Computed values

yttrium thallium zinc phosphide (Y$_3$TlZnP$_4$) in P-43m, cubic, [111] axis strained uniaxially by -1.6%
functional: GGA-PBE
volume: 30.1 Å³/atom

Ba$_2$CuTlO$_5$ (Tl-1201), (001) plane strained biaxially by +2%
functional: PBE+D3
remark: doubtful
density of states within about 0.2 eV of the Fermi level: 0.622 states/eV per atom

GeCSi$_6$ in Pm, monoclinic, (001) plane strained biaxially by -4.5%
functional: GGA-PBE
lattice constant a: 5.826 Å
lattice constant b: 3.498 Å
lattice constant c: 6.658 Å
density: 3.098 g/cm³
mean distance to the nearest neighbour: 2.125 Å
shortest distance from Ge to its first shell of neighbours: 2.073 Å

L12 MnPt$_3$ in Pm-3m, cubic
functional: optB88-vdW
calculated band gap: 0.00 eV

manganese zirconium lead oxide (Mn$_2$ZrPbO$_6$) in R3, rhombohedral
functional: GGA-PBEsol
net magnetic moment: 0.20 μB/atom

rorisite (CaFCl) in P4/nmm
functional: vdW-DF2
lowest optical phonon at the zone centre (negative if imaginary): 130.3 cm⁻¹

hafnium titanium nitride (Hf$_2$Ti$_5$N$_7$) in C2/m, monoclinic, C2/m ordering, 52% unlike pairs
functional: GGA-PBEsol
volume: 10.0 Å³/atom

beta-Ga$_2$O$_3$, (001) plane strained biaxially by +3%
functional: GGA-PBEsol
lattice constant a: 12.64 Å
lattice constant b: 3.141 Å
lattice constant c: 5.726 Å
density: 5.649 g/cm³
mean distance to the nearest neighbour: 1.882 Å
shortest distance from Ga to its first shell of neighbours: 1.844 Å
experimental value: Ga2O3 (monoclinic beta, C2/m): a = 12.219, b = 3.04, c = 5.805 Å (ceramic, powder XRD, on the paper's own axes); unstrained Ga2O3 (β, C2/m): density 5.9 g/cm³

Zr$_3$Si$_3$N$_8$ in P-6, hexagonal, (0001) plane strained biaxially by -1.6%
functional: revPBE
calculated band gap: 2.06 eV

LaYAl2O6 in P4/mmm
functional: MACE-MPA-0+D3(BJ) (machine-learned potential)
lowest optical phonon at the zone centre (negative if imaginary): -36.45 cm⁻¹

indium niobium sulfide (InNbS$_4$) in Cmmm, orthorhombic, at 6 gigapascals
functional: GGA-PBE
longest distance from In to its first shell of neighbours: 2.492 Å
change in volume: -7.812 %

ordered In$_{0.75}$Ga$_{0.25}$P in Pmm2, orthorhombic, (001) plane strained biaxially by +3%
functional: GGA-PBE
calculated band gap: 0.56 eV
experimental value: In0.75Ga0.25P (P63mc): band gap 1.6 eV (nanostructure, 10 K, photoluminescence assigned to band-to-band emission)

K in Im-3m
functional: GGA-PBEsol
density of states within about 0.2 eV of the Fermi level: 0.727 states/eV per atom
mean Fermi velocity: 8.380 10⁵ m/s
shear modulus (Hill average): 1.38 GPa
Young's modulus (Hill average): 3.70 GPa
elastic constant C44: 3.02 GPa
experimental value: shear modulus 1.3 GPa (bcc), Young's modulus 3.6 GPa (bcc), C44 1.88 GPa (cubic, single crystal, 295 K)

KCeTiO4 in P4/nmm
functional: MACE-MPA-0 (machine-learned potential)
formation energy: -3.09 eV/atom

Cu-Co-Ni compound Cu$_2$Co$_3$Ni$_3$ in R-3m, rhombohedral, at 10 gigapascals
functional: GGA-PBE
density of states within about 0.2 eV of the Fermi level: 1.257 states/eV per atom
spin polarisation near the Fermi level: -75.65 %
largest spin moment on one atom: 1.803 μB

Sc$_2$Au$_2$O$_3$Se$_3$ in C2, monoclinic, [100] axis strained uniaxially by +1%
functional: GGA-PBEsol
longest distance from Sc to its first shell of neighbours: 1.948 Å
mean transverse strain: -0.507 %

strontium bismuth tantalum oxide (SrBi$_2$Ta$_2$O$_9$) in I4/mmm, tetragonal, at 2 gigapascals
functional: AM05
calculated band gap: 2.05 eV
experimental value: SrBi2Ta2O9 (Cmc21) at ambient pressure: band gap 3.94 eV (photoconductivity)

ordered Ge$_{0.25}$Si$_{0.75}$O$_2$ in P2/m, monoclinic, same cell size and shape as ZrSi$_3$O$_8$
functional: GGA-PBE
calculated band gap: 2.40 eV

ordered In$_{0.5}$Al$_{0.5}$P in R3m, rhombohedral, [11-20] axis strained uniaxially by -2.4%
functional: SevenNet-l3i5 (machine-learned potential)
volume: 23.2 Å³/atom

β-Zr
functional: CHGNet 0.3.0 (machine-learned potential)
remark: doubtful: the cell is unstable against strain in DFT
shear modulus (Hill average): 11.73 GPa
Young's modulus (Hill average): 33.79 GPa
Poisson's ratio (Hill average): 0.440
longitudinal speed of sound in a polycrystal: 4.076 km/s
transverse speed of sound in a polycrystal: 1.334 km/s
elastic Debye temperature: 159.0 K
experimental value: Debye temperature 212 K (bcc, approximate value); Zr (P63/mmc): Poisson's ratio 0.34 (298 K), longitudinal speed of sound 4.65 km/s (polycrystal, 293 K), transverse speed of sound 2.3 km/s; Zr (hcp, P63/mmc): Young's modulus 98 GPa; Zr (α (hcp), P63/mmc): shear modulus 36 GPa

titanium silicide (TiSi) in Cmmm, orthorhombic, [001] axis strained uniaxially by -1.6%
functional: GGA-PBE
lattice constant a: 3.663 Å
lattice constant b: 4.265 Å
lattice constant c: 3.742 Å
density: 4.315 g/cm³
mean distance to the nearest neighbour: 2.618 Å
shortest distance from Ti to its first shell of neighbours: 2.618 Å
experimental value: unstrained TiSi (Pnma): density 4.21 g/cm³ (X-ray)

CrTiCN in Cm
functional: GGA-PBEsol
density of states within about 0.4 eV of the Fermi level: 0.396 states/eV per atom
largest spin moment on one atom: 1.491 μB

fluorite-type AuGa$_2$
functional: GGA-PBEsol
density: 9.848 g/cm³
mean distance to the nearest neighbour: 2.641 Å
lattice constant a: 6.099 Å
mean distance from the Ga site to its 4 nearest neighbours: 2.641 Å
experimental value: a = 6.07 Å (fluorite type (C1))

MgZn4O5 in P3m1, P3m1 order with 20% unlike pairs
functional: r2SCAN meta-GGA
calculated band gap: 1.44 eV
experimental value: Zn0.8Mg0.2O (alloy, wurtzite, P63mc): optical gap 3.75 eV (film, 300 K, nominal composition, Mg fraction 0.1725 by EDX, Tauc plot of absorption)

AlSc2N3 in C2/m, C2/m order with 44% unlike pairs
functional: r2SCAN meta-GGA
calculated band gap: 0.82 eV

C15 LaPt$_2$
functional: PET-MAD-S 1.6 (machine-learned potential)
shear modulus (Hill average): 39.26 GPa
Young's modulus (Hill average): 106.9 GPa
elastic constant C11: 162.2 GPa
elastic constant C12: 111.2 GPa
elastic constant C44: 52.38 GPa
Poisson's ratio (Hill average): 0.361

manganese osmium silicide (Mn$_3$OsSi$_3$) in Pnma, orthorhombic
functional: GGA-PBE
net magnetic moment: 1.13 μB/atom

Ca-Mg-Bi compound CaMg$_2$Bi$_2$ in P-3m1, trigonal, (0001) plane strained biaxially by -0.5%
functional: GGA-PBEsol
lattice constant a: 4.710 Å
lattice constant c: 7.623 Å
density: 5.745 g/cm³
mean distance to the nearest neighbour: 2.978 Å
shortest distance from Mg to its first shell of neighbours: 2.905 Å
longest distance from Mg to its first shell of neighbours: 2.975 Å
experimental value: unstrained CaMg2Bi2 (Al2CaSi2 type, P-3m1): a = 4.73, c = 7.68 Å (X-ray diffraction), density 5.8 g/cm³ (direct density measurement)

GaAlNAs in P3m1, trigonal, (0001) plane strained biaxially by -1.6%
functional: GGA-PBEsol
strain normal to the (0001) plane: 0.931 %

ordered Zr$_{0.5}$Ti$_{0.5}$Si$_2$ in F222, orthorhombic, (010) plane strained biaxially by -1.6%
functional: PET-OMat-S (machine-learned potential)
volume: 15.1 Å³/atom

wurtzite CdSe
functional: PBE+D4
volume: 28.7 Å³/atom
experimental value: volume 28.05 Å³/atom (diffraction)

Nb2S5 in Pbam
functional: r2SCAN meta-GGA
density: 3.044 g/cm³
mean distance to the nearest neighbour: 2.287 Å
lattice constant a: 6.078 Å
lattice constant b: 15.60 Å
lattice constant c: 3.982 Å
mean distance from the S site to its first shell of neighbours: 2.324 Å